{"formula": "YNbSi2", "sg": "Pmc21", "xc": "r2SCAN+SOC", "density of electronic states g(E) within roughly 0.2 eV on either side of the Fermi level [states/eV per atom]": 0.253}
{"formula": "ScGe2GaSe5", "sg": "P3m1", "xc": "LDA", "remark": "doubtful", "density of electronic states g(E) within roughly 0.2 eV on either side of the Fermi level [states/eV per atom]": 0.098}
{"formula": "AsB3O6", "sg": "C2", "xc": "LAK", "average volume per atom [Å³/atom]": 11}
{"formula": "SiO2", "sg": "Ima2", "case": "+1% biaxial strain in the (001) plane", "xc": "non-SCC DFTB (tight binding)", "strain energy [meV atom⁻¹]": 1.439, "average in-plane stress (σxx + σyy)/2 (tensile > 0) [GPa]": 1.377}
{"formula": "fergusonite LaNbO4", "sg": "C2/c", "xc": "PBEsol", "average volume per atom [Å³/atom]": 14, "experimental value": "volume = 13.85 Å³/atom (diffraction)"}
{"formula": "BaPbZrHfO6", "sg": "Pmmm", "xc": "LDA", "remark": "doubtful: it includes the strain energy of another functional's geometry", "ΔHf [eV/atom]": -3.2}
{"formula": "Mn3O4", "sg": "Fdd2", "case": "-1.6% axial strain in the [001] direction", "xc": "PET-OMat-S (machine-learned potential)", "average volume per atom [Å³/atom]": 12, "experimental value": "unstrained Mn3O4 (I41/amd): volume = 11.25 Å³/atom (295 K, diffraction)"}
{"formula": "Cu2PbGeS4", "sg": "I-4", "case": "(001) in-plane biaxial strain of +2.4%, no out-of-plane cell relaxation", "xc": "PBEsol", "harmonic average of the effective mass of holes over crystal directions [m0]": 0.847, "strain energy [meV atom⁻¹]": 10.14, "average in-plane stress (σxx + σyy)/2 (tensile > 0) [GPa]": 3.024}
{"formula": "tetragonal LiInO2", "case": "biaxial ε∥ = +3.6%, (100) plane", "xc": "PBEsol", "strain energy [meV atom⁻¹]": 10.86, "average in-plane stress (σxx + σyy)/2 (tensile > 0) [GPa]": 4.665}
{"formula": "YNi2B2C", "sg": "I4/mmm", "case": "-1% biaxial strain in the (001) plane", "xc": "PBE", "average volume per atom [Å³/atom]": 11}
{"formula": "NiSb", "sg": "P63/mmc", "case": "initially wurtzite", "xc": "LAK", "remark": "doubtful: it includes the strain energy of another functional's geometry", "total energy with respect to the P63/mmc structure [meV atom⁻¹]": 268.9}
{"formula": "TaP", "sg": "I41md", "xc": "PBE", "bulk modulus K [GPa]": 205, "experimental value": "bulk modulus = 225 GPa (synchrotron XRD in a diamond anvil cell)"}
{"formula": "Bi3SbTe6", "case": "free-standing 2D crystal, +1% uniaxial strain along the shortest lattice vector", "xc": "r²SCAN", "remark": "doubtful", "CBM depth below vacuum [eV]": 4.5}
{"formula": "hexagonal BN", "xc": "rev-vdW-DF2", "min. optical phonon freq. at Γ (imag. as negative) [cm^-1]": 36.04}
{"formula": "LiFeS2", "sg": "C2/m", "xc": "PBE", "remark": "doubtful", "density of electronic states g(E) within roughly 0.4 eV on either side of the Fermi level [states/eV per atom]": 0.722}
{"formula": "Pb3SnTi2O9", "sg": "P4/mmm", "xc": "PBE+U", "average electron effective mass [m0]": 0.94}
{"formula": "Sb6SSe2Te6", "case": "free-standing 2D crystal", "xc": "HSE06", "remark": "doubtful", "CBM depth below vacuum [eV]": 4.1}
{"formula": "ordered TiGa0.25Al0.75", "sg": "Cmmm", "xc": "PET-OMAD-S (machine-learned potential)", "arithmetic mean of the Voigt and Reuss shear moduli [GPa]": 62.64, "polycrystalline Young's modulus (Hill) [GPa]": 158.1, "Voigt-Reuss-Hill Poisson ratio ν_VRH": 0.262, "longitudinal sound velocity vl (polycrystalline) [km/s]": 6.526, "polycrystalline shear wave velocity [km/s]": 3.707, "θD from elastic constants [K]": 491.3}
{"formula": "SnMgO2", "sg": "Imma", "case": "biaxial ε∥ = +2%, (001) plane", "xc": "rev-vdW-DF2", "strain energy [meV atom⁻¹]": 7.249, "average in-plane stress (σxx + σyy)/2 (tensile > 0) [GPa]": 3.518}
{"formula": "B8 BeSe", "xc": "PBEsol", "bulk modulus K [GPa]": 95, "experimental value": "BeSe (zinc blende (B3), F-43m): bulk modulus = 92.2 GPa (powder, 300 K)"}
{"formula": "ordered Sn0.5Ge0.5", "sg": "Pmma", "case": "+0.8% axial strain in the [100] direction", "xc": "PET-OMAD-S (machine-learned potential)", "strain energy [meV atom⁻¹]": 0.354, "uniaxial tensile stress (negative in compression) [GPa]": 0.503}
{"formula": "BeGa2O4", "sg": "P21/m", "case": "biaxial ε∥ = +1.2%, (001) plane", "xc": "PET-OMat-S+D3(BJ) (machine-learned potential)", "remark": "without LO-TO splitting", "highest Γ-point phonon frequency [cm^-1]": 825}
{"formula": "tetragonal ZrAl3", "case": "(001) in-plane biaxial strain of +2%, no out-of-plane cell relaxation", "xc": "PBEsol", "density of electronic states g(E) within roughly 0.2 eV on either side of the Fermi level [states/eV per atom]": 0.288, "strain energy [meV atom⁻¹]": 11.63, "average in-plane stress (σxx + σyy)/2 (tensile > 0) [GPa]": 5.159}
{"formula": "V2C", "sg": "P-3m1", "xc": "PBE", "density ρ [g/cm^3]": 5.747, "mean distance to the closest neighbouring atom [Å]": 2.030, "a-axis lattice constant [Å]": 2.896, "unit-cell parameter c [Å]": 4.530, "mean distance between the vanadium site and the 3 closest atoms [Å]": 2.030, "experimental value": "density = 5.75 g/cm³ (Mo2C type, x-ray), a = 2.906, c = 4.597 Å (Mo2C type, pseudohexagonal)"}
{"formula": "Pb2AlTaO6", "sg": "P4/mmm", "xc": "rev-vdW-DF2", "average volume per atom [Å³/atom]": 12}
{"formula": "Lu3ScS4", "sg": "Pm-3m", "xc": "PBE", "a-axis lattice constant [Å]": 5.350, "density ρ [g/cm^3]": 7.569, "mean distance to the closest neighbouring atom [Å]": 2.675}
{"formula": "Bi2Te3-type In2Te3", "sg": "R-3m", "case": "on the lattice of Sb2Te3", "xc": "PBE+D3(BJ)", "second-order elastic constant C33 [GPa]": 21.33, "second-order elastic constant C44 [GPa]": 7.63, "Voigt-Reuss-Hill Poisson ratio ν_VRH": 0.281}
{"formula": "AlB2-type ScB2", "case": "-1% axial strain in the [1-100] direction", "xc": "MACE-MPA-0 (machine-learned potential)", "remark": "without LO-TO splitting", "highest Γ-point phonon frequency [cm^-1]": 754}
{"formula": "Ga2BiSb3Te9", "case": "sheet", "xc": "HSE06", "remark": "doubtful: the step to a band edge, which was taken from another method's bands, may not hold here", "CBM depth below vacuum [eV]": 4.6}
{"formula": "Cu2PtWO6", "sg": "R-3", "case": "cell parameters taken from Cu2NiWO6", "xc": "PBEsol", "remark": "doubtful: the gap is so narrow that the bands may be crossed or inverted", "computed minimum vertical band gap [eV]": 0.294}
{"formula": "Zr4C3Si", "sg": "P63/mmc", "xc": "PBEsol", "ΔHf [eV/atom]": -0.9}
{"formula": "TaNbW2As8", "sg": "Cm", "case": "biaxial ε∥ = -2%, (100) plane", "xc": "r²SCAN", "distance from As to its farthest first-shell neighbor [Å]": 2.968, "(100) out-of-plane strain [%]": 1.348}